Crystal & Space group & Functional & Volume [Å³/atom] & experimental value \\
\hline
monoclinic Ta$_2$Sn$_2$O$_7$ & C2/m & DFT-PBEsol & 13.7 & Ta2Sn2O7 (Fd-3m): volume 13.04 Å³/atom (diffraction) \\
monoclinic HfY$_5$N$_6$ & C2/m & DFT-PBEsol & 13.7 & - \\